At the r²SCAN+rVV10 level, tetragonal xenon difluoride (space group #139) (-0.75% [001] uniaxial strain) shows a theoretical band gap of 3.5 eV.
According to TM, orthorhombic Sr$_{2}$CaMgCl$_{8}$ (space group #65) ((100) biaxial strain, ε = +1%) has a volume of 29 Å³ per atom.
At the r²SCAN+rVV10 level, monoclinic IrRu$_{4}$Ni$_{3}$ (space group #10) shows a formation energy of 0.2 eV per atom.
According to HSE06, rhombohedral Sc$_{4}$PtNi$_{2}$Ga (space group #166) has a volume of 17 Å³ per atom.
According to HSE06, Sc6Se5 (space group C2/m) has a density of states within about 0.4 eV of the Fermi level of 0.480 states/eV per atom.
At the SevenNet-l3i5 (machine-learned potential) level, double perovskite Ba2CdO6W (at 6 gigapascals) shows a volume of 15 Å³ per atom.
At the PBEsol level, hexagonal SrHgAs (space group #187) (remark: doubtful: the cell is unstable against strain in DFT) shows an elastic constant C11 of 54.10 GPa, an elastic constant C12 of 82.50 GPa, an elastic constant C13 of 18.67 GPa, an elastic constant C33 of 65.06 GPa and an elastic constant C44 of 22.51 GPa.
At the PBEsol level, orthorhombic MnPbSb$_{2}$O$_{8}$ (space group #65) shows a density of states within about 0.4 eV of the Fermi level of 0.178 states/eV per atom, a spin polarisation near the Fermi level of 16.01 %, a shear modulus (Hill average) of 61.02 GPa, a Young's modulus (Hill average) of 159.2 GPa, a largest spin moment on one atom of 3.075 μB and a Poisson's ratio (Hill average) of 0.304.
According to PBEsol, CrCoCuCd (space group P4/nmm) has a net magnetic moment of 0.6 μB per atom.
At the MACE-MPA-0 (machine-learned potential) level, VNi7Ge2 (space group I4/mmm) shows a shear modulus (Hill average) of 55.49 GPa, a Young's modulus (Hill average) of 149.1 GPa, an elastic constant C11 of 202.3 GPa, an elastic constant C12 of 142.5 GPa, an elastic constant C13 of 136.6 GPa and an elastic constant C33 of 193.4 GPa.
At the vdW-DF level, BaSr3O8 (space group Fmmm) shows a theoretical smallest direct gap of 1.810 eV.
At the SevenNet-0 (machine-learned potential) level, Ba2RuZnO6 (space group Fm-3m) (remark: not the ground state) shows a formation energy of -1.8 eV per atom.
According to PBEsol, trigonal Co$_{2}$Pt$_{7}$ (space group #162) has a formation energy of 0.0 eV per atom.
At the r²SCAN level, Co3Pt (space group I4/mmm) (remark: doubtful: it includes the strain energy of another functional's geometry) shows a formation energy of -0.1 eV per atom.
At the PBEsol level, cubic ordered Mg$_{0.25}$Hg$_{0.75}$S (space group #215) shows an elastic constant C44 of 24.12 GPa, a Poisson's ratio (Hill average) of 0.376, a longitudinal speed of sound in a polycrystal of 3.571 km/s, a transverse speed of sound in a polycrystal of 1.591 km/s and an elastic Debye temperature of 183.4 K.
At the rev-vdW-DF2 level, monoclinic Pb$_{5}$Se$_{2}$I$_{6}$ (space group #12) shows a hole mass (harmonic mean over directions) of 1.432 m_e.
According to LDA, RuRhNiAg (space group Cmm2) has a density of states within about 0.2 eV of the Fermi level of 1.478 states/eV per atom and a mean Fermi velocity of 2.531 10⁵ m/s.
At the r²SCAN+D3(BJ) level, Ta6Te3S (space group Amm2) (at 4 GPa) (remark: doubtful) shows a density of states within about 0.2 eV of the Fermi level of 0.592 states/eV per atom.
According to PET-OMAD-S (machine-learned potential), tetragonal La$_{2}$Pd$_{3}$CuIn$_{4}$ (space group #115) has a volume of 22 Å³ per atom.
According to LDA, orthorhombic GeH$_{3}$Br (space group #36) has a volume of 15 Å³ per atom.
At the mTASK level, monoclinic Cd$_{5}$BeS$_{3}$Te$_{3}$ (space group #8) shows a hole mass (harmonic mean over directions) of 0.431 m_e.
At the r²SCAN-L level, trigonal V$_{2}$CrS$_{4}$Se$_{2}$ (space group #156) ((0001) biaxial strain, ε = +2.25%) shows a theoretical band gap of 0.0 eV.
According to r²SCAN, monoclinic Ga$_{2}$Al$_{4}$P$_{5}$As (space group #8) ((001) biaxial strain, ε = +3%) has a lattice constant a of 13.28 Å, a lattice constant b of 4.007 Å, a lattice constant c of 10.78 Å, a density of 3.063 g/cm³, a mean distance to the nearest neighbour of 2.392 Å and a shortest distance from Ga to its first shell of neighbours of 2.375 Å.
According to r²SCAN, tetragonal Ta$_{5}$Mn$_{4}$Rh (space group #123) has a volume of 14 Å³ per atom.
According to PBEsol, tetragonal W$_{3}$CoNi$_{4}$ (space group #123) has a formation energy of 0.1 eV per atom.
At the HSE06 level, Zr2W3Ni (space group C2) (at 8 GPa) shows a density of states within about 0.2 eV of the Fermi level of 0.589 states/eV per atom.
At the PBEsol+U+SOC level, LaRu2Si2 (space group I4/mmm) (on the lattice of URu2Si2) shows a density of states within about 0.2 eV of the Fermi level of 0.461 states/eV per atom.
Measurements on BiFeO3 (R3c) find an ordered moment of 3.9 μB (for Fe, give or take 0.2, including the spin that spreads onto neighbouring oxygen, at 5 K, by inelastic neutron scattering, on a single crystal). At the PBEsol+SOC level, BiFeO3 (space group P4mm) shows a largest spin moment on one atom of 3.672 μB and a largest orbital moment on one atom, in size of 0.023 μB.
At the r²SCAN level, OsIn3 (space group P42/mnm) shows a theoretical band gap of 0.6 eV.
According to MS2, W4S3Se5 (space group Pm) (-1.6% biaxial strain in the (001) plane) (remark: doubtful) has a mean electron effective mass of 0.47 electron masses.
At the HSE06 level, monoclinic SnPTe$_{3}$ (space group #11) (remark: doubtful: it includes the strain energy of another functional's geometry) shows a formation energy of 0.0 eV per atom.
At the PET-OMAD-S+D3(BJ) (machine-learned potential) level, GaAlS2 (space group P-6m2) shows a lowest optical phonon at the zone centre (negative if imaginary) of 33.36 cm⁻¹.